HgPNI2 in Amm2 was studied in optB88-vdW, where its mean atomic volume equals 33.1 A^3/atom. CeRhIn5 in P4/mmm (-3.6% biaxial strain in the (001) plane) was studied in MACE-MPA-0 (machine-learned potential), where its mean atomic volume equals 23.0 A^3/atom. Within PBEsol, L10 NiFe in P4/mmm (-1.6% uniaxial strain parallel to [001]) is found to have a lattice parameter a of 2.482 Å, a length of lattice vector c of 3.477 Å, a density of 8.881 g/cc, an average distance from each atom to its closest neighbor of 2.470 Å, a minimum first-shell distance around Fe of 2.470 Å and a d_max from Fe to its first coordination shell of 2.482 Å. Experiment gives unstrained NiFe (tetrataenite, P4/mmm) a density of 8.28 g/cm³. Experiment gives unstrained NiFe (tetrataenite, tetraauricupride type, P4/mmm) a = 2.533, c = 3.582 Å (primitive tetragonal cell, Z=1). CdCuO2 in P-4m2 was studied in PBEsol, where its mean atomic volume equals 11.7 A^3/atom. ordered Sn0.25Ge0.75Se in P-1 was studied in rev-vdW-DF2, where its orientationally averaged effective hole mass (harmonic average) equals 0.334 m0 and its energy relative to the Pm ordering equals -0.481 meV atom⁻¹. SbFeO2F2 in C2/c (at p = 2 GPa) was studied in r2SCAN, where its d_max from Sb to its first coordination shell equals 2.177 Å and its relative change in volume ΔV/V0 equals -2.841 %. Within PBEsol, Sr2SnTiO6 in Pmm2 is found to have a me* of 1.12 m0. Within r2SCAN, B11 TiCu is found to have a density of electronic states g(E) within roughly 0.2 eV on either side of the Fermi level of 0.580 states/eV per atom and a mean Fermi speed of 3.894 10⁵ m/s. Re2MoO9 in P4/mmm (biaxial ε∥ = +4.5%, (110) plane) was studied in PBE, where its density of electronic states g(E) within roughly 0.4 eV on either side of the Fermi level equals 0.186 states/eV per atom. Within r2SCAN+D3(BJ), CdSSe4 in Pmn21 (-1.6% uniaxial strain parallel to [100]) is found to have a mean atomic volume of 31.6 A^3/atom. Within SevenNet-l3i5 (machine-learned potential), Ba2H6CoO6 in P21/c (biaxial ε∥ = +3.6%, (010) plane) is found to have a mean atomic volume of 11.7 A^3/atom. When unstrained Ba2H6CoO6 (P21/c) is measured, the volume is 10.73 Å³/atom (298 K, diffraction). Within PBE, LuCu5 in F-43m (+2% biaxial strain in the (001) plane, other dimensions held) is found to have a density of electronic states g(E) within roughly 0.2 eV on either side of the Fermi level of 0.552 states/eV per atom. Within PBEsol, MgAl2HfO6 in I-42m is found to have a me* of 0.68 m0. Mg2N2O7 in C2/m was studied in HSE06@PBE, where its calculated lowest direct bandgap equals 1.944 eV. Within HSE06, YScInN3 in Imm2 (+5.4% shear deformation between [001] and [100]) is found to have a calculated lowest direct bandgap of 2.777 eV. wurtzite InSb in P63mc (+1% biaxial strain in the (11-20) plane, other dimensions held) was studied in PBE, where its average distance from each atom to its closest neighbor equals 2.887 Å, its minimum first-shell distance around Sb equals 2.887 Å and its d_max from Sb to its first coordination shell equals 2.905 Å.